[DFT-r2SCAN] cesium zinc bismuth arsenide CsZn4BiAs2 (space group No. 123), at 2 GPa: lattice constant a = 4.206 Å, lattice constant c = 10.89 Å, density = 6.494 g/cm³, mean distance to the nearest neighbour = 2.689 Å, shortest distance from Cs to its first shell of neighbours = 3.704 Å, longest distance from Cs to its first shell of neighbours = 4.206 Å
[WC] K5AuIBr3 (space group No. 8) (remark: doubtful: it includes the strain energy of another functional's geometry): energy of mixing from K5AuI4 and K5AuBr4 in the C2/m structure = 2.784 meV/atom
[DFT-r2SCAN] Mg2GeO4 (space group No. 36), at 5 GPa: lowest optical phonon at the zone centre (negative if imaginary) = 74.40 cm⁻¹, mean electronic relative permittivity = 3.365, long-wavelength refractive index (mean over directions) = 1.834 [lab value: Mg2GeO4 (Fd-3m) at ambient pressure: refractive index 1.769 (powder, at 589 nm, grain immersion in white light)]
[BLYP] Pd4Ag intermetallic (space group No. 12): density of states within about 0.4 eV of the Fermi level = 1.450 states/eV per atom